Calculated properties

InSSeTi (R3m, #160)
functional: GGA-PBEsol
mass density: 5.536 g/cm³
mean nearest-neighbor separation: 2.628 angstrom
unit cell dimension a: 3.421 angstrom
unit-cell parameter c: 24.30 angstrom
average nearest-neighbor distance at the 6-coordinate Ti site: 2.484 angstrom

r-boron monosulfide (R3̄m, #166)
functional: r²SCAN+D3(BJ)
unit cell dimension a: 3.043 angstrom
mean nearest-neighbor separation: 1.820 angstrom
measured: a = 3.059, c = 20.371 Å (rhombohedral r-BS, hexagonal setting, powder X-ray diffraction)

ordered Al₁.₅Ga₀.₅SiO₅ (Pnn2, #34)
functional: r²SCAN
remark: without LO-TO splitting
top zone-centre optical mode: 1094 1/cm

B4N2AsP (Pm), at 4.5 GPa
functional: GFN1-xTB (tight binding)
V/N: 9.0 Å^3/atom

Hf₂Se₃Te₃Zr (P31m, #157)
functional: rVV10
mean density of states in a window of roughly ±0.4 eV centred on E_F: 0.257 states/eV per atom
Voigt–Reuss–Hill shear modulus: 19.96 GPa
modulus of elasticity (Hill average): 49.43 GPa
highest Γ-point phonon frequency of the simulation cell: 205.9 1/cm
ΔE_mix vs. P3m1 ZrSeTe and P3m1 HfSeTe: -0.099 meV/atom
ν_VRH: 0.238

barium antimonate (P4/mmm, #123), ε_biax = +2% in the (001) plane
functional: PET-OMAD-S (machine-learned potential)
remark: without LO-TO splitting
top zone-centre optical mode: 842 1/cm

PdRuSc₂ (P4/mmm, #123)
functional: PET-OMat-S (machine-learned potential)
remark: without LO-TO splitting
top zone-centre optical mode: 314 1/cm

LuAl2GaN4 (Pmm2)
functional: HSE06
theoretical E_g^dir: 3.806 eV

LuSi2NbO8 (I-4)
functional: r²SCAN
remark: doubtful
effective mass of electrons: 5.83 mₑ

ordered In₀.₂₅Al₀.₇₅Sb (P3m1, #156), +3% (112̄0) biaxial strain, out-of-plane dimension fixed
functional: GGA-PBEsol
remark: without LO-TO splitting
top zone-centre optical mode: 297 1/cm

ScPtSn (P63mc)
functional: r²SCAN
V/N: 20.2 Å^3/atom
measured: ScPtSn (P-62c): volume 19.13 Å³/atom (diffraction)

ordered In₀.₇₅Ga₀.₂₅As (P4̄m2, #115), ε_biax = +1.5% in the (110) plane
functional: BEEF-vdW
strain-induced change in total energy: 2.567 meV/atom
average of the two in-plane principal stresses (tension taken as positive): 0.995 GPa